DFT results

DFT (PBEsol) gives MnS₄V₂ [P1̄, triclinic] (remark: not the ground state; doubtful) a largest local spin magnetic moment μ_spin of 2.775 Bohr magnetons.

DFT (PBEsol) gives Cd₂S₄Si [I4̄2m, tetragonal] (remark: without LO-TO splitting) a highest Γ-point phonon frequency of 524 1/cm.

DFT (PBEsol) predicts that Ag4TiTe4 [I-42m] (-3% biaxial strain in the (110) plane) (remark: without LO-TO splitting) has a highest Γ-point phonon frequency of 264 1/cm.

hybrid DFT (HSE06) predicts that NdOSe₂Te [P4/nmm, tetragonal] has a density of states within about 0.2 eV of the Fermi energy of 0.477 states/eV per atom, a spin polarization ratio near the Fermi energy of 73.98 % and a largest local spin magnetic moment μ_spin of 2.956 Bohr magnetons.

SevenNet-0 (machine-learned potential) gives Li₄NbO₁₂Ta₃ [Im3̄m, cubic] (remark: without LO-TO splitting) a highest Γ-point phonon frequency of 942 1/cm.

OFR2 predicts that AsScTeY [R3m, rhombohedral] has a density of states within about 0.2 eV of the Fermi energy of 0.537 states/eV per atom and an average band velocity magnitude at EF of 3.527 10⁵ m/s.

DFT (r2SCAN) gives Ag₂Au [I4/mmm, tetragonal] (biaxially strained by +2% in the (001) plane) a computed bandgap energy of 0.0 eV.

DFT (r2SCAN) predicts that LaPdGe2Si [I4mm] has a frequency of the lowest Γ-point optical mode (negative values denote imaginary frequencies) of 95.32 1/cm.

DFT (PBEsol) gives AuIn₂Zr [P4/mmm, tetragonal] a formation enthalpy of -0.4 eV atom⁻¹.

rVV10 gives CuHSe [P1̄, triclinic] (remark: without LO-TO splitting) a highest Γ-point phonon frequency of 4214 1/cm.

DFT (r2SCAN) gives As₂CaLaPd₂ [P3̄m1, trigonal] a density of states within about 0.2 eV of the Fermi energy of 0.250 states/eV per atom.

DFT (PBEsol) gives Ti2ZnN [R-3m] a formation enthalpy of -1.1 eV atom⁻¹.

HISS predicts that AgBaPdSr [F4̄3m, cubic] (remark: without LO-TO splitting) has a highest Γ-point phonon frequency of 109 1/cm.

PET-OMAD-S (machine-learned potential) predicts that 2H-CuGaO2 [P63/mmc] has a cell volume per atom of 11 Å3/atom. Measurements on CuGaO2 (R-3m) find a volume of 11.32 Å³/atom (diffraction).

HSEsol+SOC predicts that Ag₃Al₂Ca [Cmmm, orthorhombic] has a cell volume per atom of 19 Å3/atom.

HSEsol+SOC gives Y4HfZrN6 [C2/m] (-3.6% biaxial strain in the (001) plane) a computed bandgap energy of 0.0 eV.

DFT (PBEsol) predicts that BaPbMgO2Br2 [Cm] has an ε(0) of 13.

HSE12 predicts that Ag₂BaS₂SeSr [Cm, monoclinic] has a computed bandgap energy of 2.2 eV.

WC predicts that AuCdNi₂ [P4/mmm, tetragonal] (-1% [100] uniaxial strain) has a computed bandgap energy of 0.0 eV.

AM05 gives Ce₃GaN [Pm3̄m, cubic] a bulk modulus K of 82 GPa.

DFT (PBEsol) predicts that O₆TaVW [P4₂nm, tetragonal] (remark: not the ground state) has a density of states within about 0.4 eV of the Fermi energy of 0.393 states/eV per atom, a spin polarization ratio near the Fermi energy of 12.90 % and a largest local spin magnetic moment μ_spin of 0.853 Bohr magnetons.

TPSSh predicts that MgO₂Zn [I4₁/amd, tetragonal] (pressurized to 7.5 GPa) has a computed bandgap energy of 3.2 eV. In experiments on Mg0.5Zn0.5O (alloy), the band gap is 4.5 eV (film, metastable solid solution).

r2SCAN+rVV10+SOC gives SnZn₂Zr₂ [Cmmm, orthorhombic] a density of states within about 0.2 eV of the Fermi energy of 0.446 states/eV per atom.

PET-MAD-S 1.6 (machine-learned potential) gives MoO₆W [R3m, rhombohedral] (+2% [0001] uniaxial strain) a cell volume per atom of 14 Å3/atom.

hybrid DFT (HSE06) gives F₆GaSb [R3̄, rhombohedral] (same cell size and shape as SbAlF₆) a frequency of the lowest Γ-point optical mode (negative values denote imaginary frequencies) of 92.56 1/cm.

DFT (r2SCAN) predicts that Tl3BiS4 [I4/mmm] (remark: without LO-TO splitting) has a highest Γ-point phonon frequency of 208 1/cm.

SevenNet-0 (machine-learned potential) gives Rb₄SeTe [P4/mmm, tetragonal] a frequency of the lowest Γ-point optical mode (negative values denote imaginary frequencies) of 35.57 1/cm.

WC predicts that CN₂TiW₂ [P3m1, trigonal] has a density of states within about 0.2 eV of the Fermi energy of 0.380 states/eV per atom.

DFT (LDA) gives AgCoIrNi [Pmm2, orthorhombic] (+1% [010] uniaxial strain, lateral dimensions fixed) a density of states within about 0.2 eV of the Fermi energy of 1.462 states/eV per atom, an average band velocity magnitude at EF of 1.955 10⁵ m/s, a spin polarization ratio near the Fermi energy of -41.97 % and a largest local spin magnetic moment μ_spin of 1.596 Bohr magnetons.

DFT (PBEsol) predicts that FeP₂ [Immm, orthorhombic] has a computed bandgap energy of 0.0 eV. In experiments on FeP2 (Pnnm), the band gap is 0.37 eV.

PET-OMat-S (machine-learned potential) gives C₄Sn₂TaTi [P3m1, trigonal] (remark: without LO-TO splitting) a highest Γ-point phonon frequency of 647 1/cm.

DFT (PBEsol) gives As₃Sn [Pmm2, orthorhombic] a frequency of the lowest Γ-point optical mode (negative values denote imaginary frequencies) of -120.2 1/cm.